Computed values

Within r2SCAN, LiP3O8 (C2/m) (on the lattice of LiAs3O8) is found to have a calculated minimum direct energy gap of 3.342 eV.
trigonal ZnAg2C2O6 (No. 147) was studied in r²SCAN+rVV10, where its calculated minimum direct energy gap equals 2.790 eV.
C2N2S2Se (Pnma) was studied in evGW0@PBEsol, where its calculated minimum direct energy gap equals 4.585 eV.
rhombohedral CsRb2Ag3As2 (No. 166) (-1.5% biaxial strain in the (0001) plane) was studied in HSE06, where its calculated minimum direct energy gap equals 1.990 eV, its reciprocal of the direction-averaged inverse hole effective mass equals 0.841 m_e, its energy difference ΔE with respect to the unstrained lattice equals 1.522 meV per atom and its direction-averaged in-plane stress σip (positive for tension) equals -0.509 GPa.
B2 strontia (at 10 GPa) was studied in HSE06, where its calculated minimum direct energy gap equals 4.312 eV. In the lab, SrO (Fm-3m) shows a smallest direct gap of 5.79 eV (at X, at an unstated temperature, by optical measurements, on a single crystal).
Within HSE06+D3, monoclinic C2H4N2Te2 (No. 14) is found to have a calculated minimum direct energy gap of 1.917 eV.
Within HSE06, rhombohedral BiSc3O6 (No. 148) is found to have a calculated minimum direct energy gap of 4.081 eV and a median photon energy of the optical transitions of 8.635 eV.
Within HSE06, an atomically thin sheet of magnesium iodide (MgI2) is found to have a calculated minimum direct energy gap of 5.048 eV.
Within DD-r²SCANH, monoclinic bromine (Br) (No. 14) is found to have a calculated minimum direct energy gap of 2.162 eV.
Within DD-PBE0, triclinic C6H12O6Re2S2 (No. 2) (at 8 GPa) is found to have a calculated minimum direct energy gap of 2.780 eV.
H4SnNCl3 (R3) (on the lattice of H4SnNBr3) was studied in TPSSh, where its calculated minimum direct energy gap equals 4.186 eV.
Within HSE06+D3(BJ), triclinic C4H5NO4S (No. 2) is found to have a calculated minimum direct energy gap of 4.912 eV.
Within HSE06, orthorhombic Bi2S2Se (No. 71) is found to have a calculated minimum direct energy gap of 1.452 eV.
Within HSE06, trigonal Sr3Ga3Si2SbO14 (No. 150) (on the lattice of Ba3Ga3Si2SbO14) is found to have a calculated minimum direct energy gap of 5.102 eV and a median photon energy of the optical transitions of 12.06 eV.
orthorhombic-I zirconium oxide was studied in r²SCANh, where its calculated minimum direct energy gap equals 5.286 eV. Experimentally, ZrO2 (monoclinic, P21/c) has a smallest direct gap of 5.3 eV (electron energy loss spectroscopy).
SnGe3O8 (C2/m) (-1% uniaxial strain along [100]) was studied in r2SCAN, where its calculated minimum direct energy gap equals 2.074 eV.
Within HSE06, orthorhombic Ge4SPoTe2 (No. 42) (+1.6% biaxial strain in the (001) plane) is found to have a calculated minimum direct energy gap of 0.567 eV, an energy difference ΔE with respect to the unstrained lattice of 3.322 meV per atom and a direction-averaged in-plane stress σip (positive for tension) of 1.260 GPa.
Within HSE06, monoclinic magnesium phosphide (Mg3P2) (No. 12) (-2.4% biaxial strain in the (001) plane, other dimensions held) is found to have a calculated minimum direct energy gap of 2.678 eV, an energy difference ΔE with respect to the unstrained lattice of 11.69 meV per atom and a direction-averaged in-plane stress σip (positive for tension) of -4.126 GPa. In the lab, unstrained Mg3P2 (Ia-3) shows a band gap of 1.6 eV (approximate value).
Within HISS, monoclinic C10H10Cl4N2Pt (No. 12) (at 3 GPa) is found to have a calculated minimum direct energy gap of 2.666 eV.
Within LAK, tetragonal AgAl3Bi2Se2 (No. 115) is found to have a calculated minimum direct energy gap of 0.227 eV.
orthorhombic MgV2S4 (No. 58) was studied in r2SCAN, where its calculated minimum direct energy gap equals 0.869 eV.
rhombohedral Cd2InTaO6 (No. 146) (on the lattice of Mn2InTaO6) was studied in HISS, where its calculated minimum direct energy gap equals 5.163 eV.
Within mBEEF, tetragonal LaYSc2O6 (No. 123) is found to have a calculated minimum direct energy gap of 3.132 eV.
monoclinic Ba2SrPbS4 (No. 10) was studied in LDA, where its calculated minimum direct energy gap equals 2.284 eV.